At the r2SCAN+D4 level, CH6N4O4 [P21/c, No. 14] (at 8 GPa) shows a theoretical direct gap Eg,dir of 2.023 eV. At the SCAN level, Pb4AgAuO6 [Cmcm, No. 63] (at 20 GPa) shows a theoretical energy band gap of 0.59 eV. According to HISS, SrPd2Pb2 [P4/nmm] (on the lattice of SrPd2Sn2) has a theoretical energy band gap of 0.00 eV. According to SevenNet-l3i5 (machine-learned potential), V2WC2 [Cmc21, No. 36] has a bulk elastic modulus of 257 GPa. At the HSE06 level, Hf5ZrMnMg5 [Imm2, No. 44] (on the lattice of Hf5ZrMnZn5) shows an electronic density of states near the Fermi level (within about 0.4 eV) of 0.396 states/eV per atom. At the rev-vdW-DF2 level, rock salt CaO [Fm-3m, No. 225] shows an average volume per atom of 14.0 Å^3/atom. When it is measured, the volume is 13.95 Å³/atom (298 K, diffraction). According to MS-PBEl, InScPt2Ga2 [P-3m1] (at 7.5 GPa) (remark: doubtful: the cell isn't fully relaxed) has an electronic density of states near the Fermi level (within about 0.2 eV) of 0.401 states/eV per atom. At the PBEsol+DMFT level, NaMnO2 [P2/c, No. 13] (+1.5% uniaxial strain along [001], other dimensions held) shows a max. long-lived d moment (PM state) of 3.893 μ_B and a largest equal-time local magnetic moment of any d shell of 3.972 μ_B. At the r2SCAN level, NaAgZnSnS4 [I-4, No. 82] shows an average volume per atom of 23.7 Å^3/atom. At the PBEsol level, Mn2VGa3 [P4/mmm, No. 123] shows a net spin moment of 0.00 μ_B/atom. According to HSE06, Zn3SnPb2As3Sb3 [Cm, No. 8] has an average volume per atom of 29.3 Å^3/atom. According to PET-OMAD-S (machine-learned potential), Na3Zn [Fm-3m, No. 225] has an E_f of 0.12 eV/atom.